Formula  Space group  System  Method  Remark  Result  experimental value
orthorhombic nickel monogermanide(001)  -  8.8 Å film  GGA-PBE  -  density of states N(E) averaged over approximately EF ± 0.2 eV 0.513 states/eV per atom  -
W2SSe3  C2/m, No. 12  free-standing 2D crystal, 1 layer  PBE+D3(BJ)  -  computed smallest valence-to-conduction band gap at the same k-point 1.667 eV  -
Hf3Zr2N5  Immm, No. 71  -  r²SCAN  -  a 3.208 Å; cell parameter along the b axis 4.541 Å; lattice parameter c 16.09 Å  -
zinc indium selenide  I-4, No. 82  neutral indium vacancy defect (v_{In}) (site 2 of 2), under -1% of biaxial strain in the (001) plane, 35-atom cell  GGA-PBE  -  computed widest band gap in the vicinity of the Fermi level 0.816 eV; computed occupied-unoccupied gap 0.000 eV  undoped ZnIn2Se4 (defect chalcopyrite, I-4): band gap = 1.82 eV (photoelectric)
boron nitride  P-6m2, No. 187  free-standing 2D crystal, 3 layers  rev-vdW-DF2  -  softest optical mode frequency at q = 0 (negative if unstable) 20.58 cm^-1  -
LiAg2  P-3m1  (0001) surface, 13.7 Å film  GGA-PBEsol  -  surface energy γ 0.96 J m-2  -
Mg2SnGeO6  R3, No. 146  neutral germanium vacancy defect (v_{Ge}), 40-atom cell, from the pure elements  GGA-PBEsol  doubtful: it includes the strain energy of another functional's geometry  formation energy 11.33 eV  -
RuIr  -  (0001)-oriented film, about 9 Å thick ({0001} on the underlying hexagonal axes), with Co for the outermost Ir  LDA  -  vacuum work function 5.00 eV  -
Li4Cd2SnGeS8  Pm  -  GGA-PBEsol  -  mass per unit volume 3.362 g/cm^3; mean distance to the closest neighbouring atom 2.354 Å; a 6.425 Å; cell parameter along the b axis 7.826 Å; lattice parameter c 6.880 Å; conventional-cell β 90.28 deg  -
wurtzite aluminium arsenide(11-20)  P63mc, No. 186  4.0 Å film  GGA-PBE  -  mean distance to the closest neighbouring atom 2.419 Å; film thickness t from the outermost nuclear positions 2.451 Å; shortest interatomic distance 2.419 Å  -
Pb5S4Se  I4/mmm  (100) surface, 4.2 Å film  PET-OMAD-S (machine-learned potential)  -  surface energy γ 0.26 J m-2  -
InSbTe3  R3m, No. 160  free-standing 2D crystal, 1 layer  SevenNet-l3i5 (machine-learned potential)  doubtful: it includes the strain energy of another functional's geometry  formation energy -0.20 eV atom⁻¹  -
B2 TiFe  -  -  r²SCAN  -  average volume per atom 12.7 A^3/atom  volume = 13.18 Å³/atom (diffraction)
anti-CdI2-type dititanium monoxide(10-10)  -  12.9 Å film  LDA  -  density of states N(E) averaged over approximately EF ± 0.2 eV 1.017 states/eV per atom  -
Ga3P2As(11-20)  P3m1, No. 156  7.9 Å film  rSCAN  -  E_vac − E_CBM 4.09 eV  -
Pb5SeTe4(11-20)  R-3m, No. 166  4.5 Å film  r2SCAN+rVV10  -  computed bandgap energy 1.35 eV  -
B2 AlRh  Pm-3m, No. 221  -  r²SCAN  -  density of states N(E) averaged over approximately EF ± 0.4 eV 0.264 states/eV per atom  -
NbW2(010)  Cmmm, No. 65  4.5 Å film  RPBE  doubtful: it includes the strain energy of another functional's geometry  surface energy γ 2.69 J m-2  -
AlB2-type zirconium boride(11-20)  -  4.7 Å film  r²SCAN  doubtful: it includes the strain energy of another functional's geometry  surface energy γ 3.39 J m-2  -
zinc-blende SiGe(110)  -  7.9 Å film, hydrogen-capped  GGA-PBEsol  -  computed smallest valence-to-conduction band gap at the same k-point 1.145 eV  -
Ga2AlAs3  Imm2  (100) surface, 4.1 Å film  MACE-MPA-0 (machine-learned potential)  -  surface energy γ 0.57 J m-2  -
tantalum(IV) selenide  -  arsenic on the selenium site (As_{Se}) in a sheet, 1 in 24  r²SCAN  doubtful: it includes the strain energy of another functional's geometry  substitution energy 1.68 eV  -
Ag3Pt  Pm-3m, No. 221  -  GGA-PBE  -  incompressibility 115 GPa  -
rutile-type silicon(IV) oxide(100)  -  16.9 Å film  LDA  doubtful: it includes the strain energy of another functional's geometry  surface energy γ 1.61 J m-2  SiO2 (phase not stated): mean surface energy = 0.287 J/m²
CoZnOS  P3m1  -  SevenNet-0 (machine-learned potential)  -  average volume per atom 15.3 A^3/atom  -
SnGeSi14  P-42m  Ga substituting for Si (site 5 of 5), 1 in 28  PBE0  doubtful  net spin magnetization integrated over the cell 0.500 μ_B; largest atomic spin magnetic moment 0.056 μ_B  -
Ti6TaNbSi8  Cmmm, No. 65  -  GGA-PBE  -  formation energy -0.48 eV atom⁻¹  -
Ba2Li2CS  P-6m2, No. 187  neutral carbon vacancy defect (v_{C}), 24-atom cell  r²SCAN  -  mean outward NN displacement Δr around the defect 0.586 Å; largest host-atom relaxation distance 0.586 Å  -
Fe2CoNi(110)  Pmmm, No. 47  8.1 Å film  GGA-PBEsol  -  vacuum work function 5.02 eV  -
SnSi2O6  C2  -  r2SCANh  -  computed bandgap energy 4.81 eV  -
In3Al2P5  Cm, No. 8  neutral oxygen interstitial (O_{i}), 30-atom cell  GGA-PBE  -  computed widest band gap in the vicinity of the Fermi level 1.206 eV; computed occupied-unoccupied gap 1.206 eV  In3Al2P5 (alloy, P63mc): band gap = 2.23 eV (nanostructure, 300 K, photoluminescence)
PdCd3  Pm-3m  (111) surface, 4.8 Å film  GGA-PBEsol  -  vacuum work function 4.31 eV  -